At the GGA-PBE level, orthorhombic BaSrHf2O6 (Pmm2) shows a formation energy from the elements of -3.3 eV/atom.
At the r2SCAN+rVV10 level, tetragonal Sn5MgSe6 (P4mm) shows a density of 5.454 g/cm³, a nearest-neighbor distance averaged over all atoms of 2.779 Å, a lattice constant a of 5.124 Å, a c-axis length of 12.66 Å and a ⟨dNN⟩ (Se site, 4-fold coordination) of 2.812 Å.
According to PET-OMat-S (machine-learned potential), ScGa3C (Pm-3m) has a lowest optical phonon frequency at Γ (imaginary shown as negative) of -228.2 cm^-1.
According to PET-OMat-S (machine-learned potential), tetragonal RuFe2Pt (P4/mmm) (+1% biaxial strain parallel to (001)) has an atomic volume of 13 A^3/atom.
According to PET-MAD-S 1.6 (machine-learned potential), MgCu2-type BaPd2 (+2.4% biaxial strain parallel to (001)) has an energy difference ΔE with respect to the unstrained lattice of 3.726 meV per atom and an average of the two in-plane principal stresses (tension taken as positive) of 1.392 GPa.
At the PBE+D3(BJ) level, trigonal CuI (P3m1) ((0001) plane strained biaxially by +2%, remaining dimensions unchanged) shows a calculated electronic band gap of 1.6 eV. Experiment gives unstrained CuI (F-43m) a band gap of 3.0 eV (approximate).
According to GGA-PBEsol, monoclinic TiNb2TaC4 (P2/m) has a compression modulus of 313 GPa.
At the GGA-PBEsol level, ScZnAlC2 (P-4m2) (at 4 GPa) shows a lowest optical phonon frequency at Γ (imaginary shown as negative) of 91.86 cm^-1.
At the r²SCAN level, tetragonal Zn6STe5 (P-4m2) shows a formation energy from the elements of -0.6 eV/atom.
According to PET-OMat-S+D3(BJ) (machine-learned potential), monoclinic HfZrS2Se2 (Pm) (under uniaxial strain of +1.6% in the [010] direction) has an atomic volume of 23 A^3/atom.
According to r2SCANh, GeSiO4 (Cmmm) has a calculated electronic band gap of 4.4 eV.
According to rev-vdW-DF2, orthorhombic AuBiCl4 (Cmmm) has an atomic volume of 29 A^3/atom.
According to GW (G₀W₀@PBE), orthorhombic GeS (+3.6% biaxial strain parallel to (100)) has a calculated electronic band gap of 1.7 eV. Experiment gives unstrained GeS (Pnma) a band gap of 1.8 eV (300 K).
At the BLYP level, a two-dimensional structure of MoTe2 (biaxial in-plane strain ε = +3%) shows a vacuum work function of 4.6 eV.
According to GGA-PBE, cubic Cs2AgAlF6 (Fm-3m) has a compression modulus of 40 GPa.
At the optB86b-vdW level, monoclinic PdNiGeSi (Pm) (under uniaxial strain of +1.6% in the [100] direction) shows an average DOS within approximately ±0.2 eV of the Fermi level of 0.304 states/eV per atom.
According to PBE+U, Y2TiCrO7 (Cmc21) has a lattice constant a of 3.773 Å, a length of lattice vector b of 25.38 Å and a c-axis length of 5.480 Å.
According to PBE+D3(BJ), tetragonal CuSnO2 (P4mm) (under uniaxial strain of +3% in the [001] direction) (remark: doubtful) has an energy difference ΔE with respect to the unstrained lattice of -0.272 meV per atom.
According to r²SCAN, rhombohedral Al2O3 (R-3) (under uniaxial strain of +2% in the [0001] direction, other dimensions fixed) has a calculated electronic band gap of 6.6 eV. Measurements on unstrained Al2O3 (sapphire, R-3c) find a band gap of 9.0 eV (300 K).
At the GGA-PBEsol level, tetragonal Bi2O2Se (I4/mmm) shows an atomic volume of 18 A^3/atom. Measurements on Bi2O2Se (I4/mmm) find a volume of 18.49 Å³/atom (diffraction).
According to GGA-PBE, spinel ZnAl2Se4 has an arithmetic mean of the Voigt and Reuss shear moduli of 34.35 GPa, a VRH-averaged elastic modulus E of 88.02 GPa, an elastic constant C11 of 92.75 GPa, an elastic constant C12 of 54.29 GPa and an elastic constant C44 of 50.62 GPa.
According to GGA-PBEsol, cubic NaBaHfBiO6 (F-43m) has a calculated electronic band gap of 1.4 eV.
At the GGA-PBEsol level, rhombohedral CoNi4Si10 (R-3m) shows a lattice constant a of 3.792 Å, a c-axis length of 46.46 Å, a density of 4.948 g/cm³, a nearest-neighbor distance averaged over all atoms of 2.303 Å, a shortest Si–neighbor distance in the first coordination shell of 2.264 Å and a d_max from Si to its first coordination shell of 2.675 Å.
According to GGA-PBEsol, tetragonal Mn5CdSe (P4/mmm) has a calculated electronic band gap of 0.0 eV.
At the GGA-PBEsol level, Cs2YAgCl6 (P4/mmm) (P4/mmm order with 33% unlike pairs) shows a density of 3.659 g/cm³ and a nearest-neighbor distance averaged over all atoms of 2.764 Å.
According to PET-OMat-S (machine-learned potential), orthorhombic PbCdSSe (Pmm2) (remark: without LO-TO splitting) has a highest phonon wavenumber at q = 0 (without LO–TO splitting) of 234 cm^-1.
According to LDA, rhombohedral ordered Hf0.6Zr0.4O2 (R-3m) ((10-10) plane strained biaxially by +4.5%, remaining dimensions unchanged) has a calculated electronic band gap of 2.9 eV.
At the LDA level, hexagonal Au2B3 (P63/mmc) (remark: doubtful: it includes the strain energy of another functional's geometry) shows a formation energy from the elements of 0.7 eV/atom.
According to GFN1-xTB (tight binding), trigonal InGa2N3 (P3m1) has an atomic volume of 14 A^3/atom.
At the GGA-PBEsol level, trigonal ordered Ga0.25Al0.75N (P3m1) shows a calculated direct band gap of 3.299 eV. Measurements on Ga0.25Al0.75N (alloy, wurtzite, P63mc) find a band gap of 5.25 eV (film, 300 K, deep-UV photoluminescence).
At the RPBE level, Ga3AlO6 (R3) (+0.75% uniaxial strain along [0001]) shows a calculated electronic band gap of 3.5 eV. Experimentally, Al0.5Ga1.5O3 (alloy, monoclinic beta, C2/m) has a band gap of 5.15 eV (film, XPS energy loss onset).
At the GGA-PBE level, zinc-blende Si0.5Ge0.5 (-1.6% biaxial strain parallel to (110)) (remark: without LO-TO splitting) shows a highest phonon wavenumber at q = 0 (without LO–TO splitting) of 411 cm^-1. Measurements on Si0.5Ge0.5 (diamond-type random alloy, Fd-3m) find a highest zone-centre phonon of 490 cm⁻¹ (film, 300 K, Raman scattering).